[r2SCAN+rVV10] thortveitite-type Sc2Ge2O7 [C2/m]: shear modulus of elasticity = 60 GPa, Young's modulus (Y) = 160 GPa
[r2SCAN+U] Cr2O3 [R-3c]: net spin moment = 0.00 μB per atom
[r2SCAN+rVV10] cubic BiSr3O [Pm-3m]: average volume per atom = 27.0 Å^3/atom
[r2SCAN] monoclinic Mn3OF5 [C2/m]: ρ_calc = 4.14 g cm⁻³, energy above the lowest-energy combination of other phases = 15 meV atom⁻¹, crystal binding energy relative to isolated atoms = 4.61 eV/atom
[r2SCAN] orthorhombic IrGd (111) surface [Cmcm]: E_vac − E_F = 3.85 eV
[r2SCAN] Ti6Al2C [Fm-3m]: average volume per atom = 15.5 Å^3/atom
[r2SCAN+rVV10] tetragonal SnMgAs2 [P-4m2]: net spin moment = 0.00 μB per atom
[isotropic Eliashberg theory in r2SCAN] Ta3Mo [Immm]: T_c obtained from the isotropic Eliashberg equations with the r²SCAN functional = 1.9 K
[r2SCAN] hexagonal SnTi4N3 [P63/mmc]: K_0 = 207 GPa
[r2SCAN] anti-bixbyite Zn3N2: phononic thermal conductivity κ_ph parallel to the crystallographic a axis at 300 K from the BTE at the r2SCAN level = 2.90 W/m-K, κ_L along b at 300 K (r2SCAN, phonon BTE) = 2.90 W/m-K, κ_ph ∥ c (300 K, BTE, r2SCAN) = 2.90 W/m-K, MFP below which phonons contribute 50% of κ_lat at 300 K (r²SCAN, BTE) = 31.8 nm, κ_L (avg., isotopically pure, 300 K, r2SCAN-BTE) = 2.93 W/m-K, four-phonon scattering fraction for heat-carrying modes at 300 K from the Boltzmann transport equation with r2SCAN = 10.7 %
[HSE06] pyrite-type SnN2: HSE06 birefringence at 248 nm = 0.000, refractive index n at 248 nm from the HSE06 band structure = 3.00
[Boltzmann equation in the hybrid HSE06, with Cd's mass set to 24.3] CuCd2(PO4)2 [P-1], temperature: 300, mass of: Cd, mass: 24.3: mean relative phonon linewidth at 300 K (BTE, HSE06, one element's mass changed) = 2.31 %, proportion of lattice thermal conductivity due to interband phonon tunnelling at 300 K (Boltzmann transport, HSE06, modified mass for one element) = 5.97 %, proportion of heat-carrying phonon scattering due to 4-phonon interactions at 300 K (Peierls-Boltzmann equation, HSE06 hybrid functional, one element assigned a different mass) = 16.2 %, phonon mean free path at 50% cumulative lattice thermal conductivity at 300 K (BTE, HSE06, one element's mass changed) = 35.5 nm
[r2SCAN+rVV10] tetragonal AuY5Te4 [I4/m] (remark: without scattering by electrons; metallic, and in good metals electrons carry most of the heat; the lattice part leaves out scattering by electrons, so may be too high): phononic thermal conductivity κ_ph parallel to the crystallographic a axis at 300 K from the BTE at the r2SCAN level = 7.84 W/m-K, κ_L along b at 300 K (r2SCAN, phonon BTE) = 7.84 W/m-K, κ_ph ∥ c (300 K, BTE, r2SCAN) = 13.75 W/m-K, κ_L (avg., isotopically pure, 300 K, r2SCAN-BTE) = 9.97 W/m-K, phonon thermal conductivity κ_ph in the direction where it is highest, from the Boltzmann equation with r2SCAN at 300 K = 13.75 W/m-K
[r2SCAN] Na2CuP [Cmcm]: average volume per atom = 19.3 Å^3/atom [experiment: volume = 20.05 Å³/atom (diffraction)]
[HSE06] rhombohedral BaCa2As2O8 [R-3]: electronic dielectric constant = 3.10, lowest zone-center optical phonon frequency = 79 1/cm, highest Γ-point phonon frequency including LO–TO splitting = 915 1/cm
[PBEsol] AuAl [P21/m]: E_f = -0.43 eV/atom [experiment: AuAl (β): formation enthalpy = -77.4 kJ/mol]
[r2SCAN+U+rVV10] orthorhombic TiGeO4 [Cmmm]: shear modulus of elasticity = 133 GPa, Young's modulus (Y) = 339 GPa
[r2SCAN] Dy2V2O7 [Fd-3m]: average volume per atom = 11.3 Å^3/atom
[r2SCAN+rVV10] Ba2Ag5Hg [Cmcm]: K_0 = 49 GPa
[r2SCAN+rVV10] Ba4Zr3O10 [I4/mmm], (001) surface: surface energy σ = 0.73 J/m^2
[HSE06] cubic ZrMgF6: theoretical direct band gap = 9.14 eV
[linear response in r2SCAN] orthorhombic Ti4MgN5 [Immm]: λ = 0.69
[MPB, on r2SCAN with the gap of G₀W₀@r2SCAN] olivine-type SnMg2Se4, gap: G0W0, wavelength: 532, height: 106: smallest distance between the centers of two waveguides for 532 nm light = 562 nm
[r2SCAN+rVV10] orthorhombic Ta2LiSe4 [Pnnm]: ρ_calc = 8.12 g cm⁻³, energy above the lowest-energy combination of other phases = -4 meV atom⁻¹, crystal binding energy relative to isolated atoms = 5.25 eV/atom, density of states at the Fermi level = 0.40 per eV per atom